Computed values

Formula	Symmetry	System	Functional	Remark	Result	experimental value
wurtz-stannite Ag₂CdGeS₄	-	-	DD-RSH-CAM with spin-orbit coupling	-	calculated electronic band gap 2.27 eV	Ag2CdGeS4 (Pna21): band gap = 2.32 eV (UV/vis/NIR diffuse reflectance)
Ir8As23S	Pm	(100) surface	r²SCAN	may be polar	surface formation energy 1.13 J/m^2	-
β-HgS	-	-	r²SCAN	-	calculated electronic band gap 0.00 eV	HgS (F-43m): optical gap = 0.54 eV (film, absorption edge from transmission and reflection)
ScNiSi3	Cmmm	-	r²SCAN+rVV10	-	atomic volume 15.0 Å³/atom	-
Ni₃Zn₂₂	C2/m	-	r²SCAN	-	magnetic moment per atom 0.00 μ_B/atom	-
AgFe₂Mo₃O₁₂	P1̄	-	r²SCAN+U	-	magnetic moment per atom 0.00 μ_B/atom	-
Sr₂F₅	Ibam	-	r²SCAN	-	atomic volume 14.0 Å³/atom	-
(100) Ni₆AlGe surface	Fm3̄m	-	r²SCAN	-	surface formation energy 2.35 J/m^2	-
(101̄2) Ti₃MoIr₂ surface	P3̄m1	-	r²SCAN	-	surface formation energy 2.78 J/m^2	-
(010) CuGePS surface	Pca2₁	-	r²SCAN	-	ionization potential 5.02 eV	-
MgCd2Se3	Imm2	-	r²SCAN	-	shear modulus 16 GPa; E 43 GPa	-
MnAm2N3	Immm	(001) surface	r²SCAN	-	surface formation energy 1.25 J/m^2	-
Nd₃Si₂S₈Br	C2/c	-	HSE06	-	E_form -1.67 eV per atom	-
one-dimensional long-period superstructure PdCu₃	P4/mmm	-	r²SCAN	-	E_form -0.10 eV per atom	-
Rh2O3(II)-type Ga₂O₃	-	-	r²SCAN	-	E_form -2.01 eV per atom	Ga2O3 (β, C2/m): formation enthalpy = -260.3 kcal/mol (298 K)
Cd₄BeSe₅	I4̄	-	r²SCAN+rVV10	-	shear modulus 19 GPa; E 53 GPa	-
CaCu₁₆Cd₇Sn₈S₃₂	I4̄2m	-	r²SCANh	-	density 4.65 g/cm^3; energy relative to competing phases 10 meV atom⁻¹	-
Fe₂Ir	P4/mmm	-	r²SCAN	-	atomic volume 13.0 Å³/atom	-
Dy₃₀O₄₃(SO₂)	P1̄	spin polarisation off	r²SCAN	-	E_form -3.78 eV per atom	-
IrAs₃	Im3̄	-	HSE06	-	calculated direct band gap 0.80 eV	-
AuHf8Zr7O32	P1	-	PBE0	-	E_form -3.34 eV per atom	-
ScAsTe	Pnma	-	HSE06 with spin-orbit coupling where it matters, averaged at 300 K, over all directions	-	average hole effective mass (HSE06) 0.36 m0	-
BaSiN2	Cmce	gap: HSE06, wavelength: 589, thickness: 500	r²SCAN	-	calculated E_P at the smallest direct gap 0.00 eV	-
Ca₃Cu₂Sn₂P₄	P3̄m1	-	r²SCAN+rVV10	-	shear modulus 36 GPa; E 87 GPa	-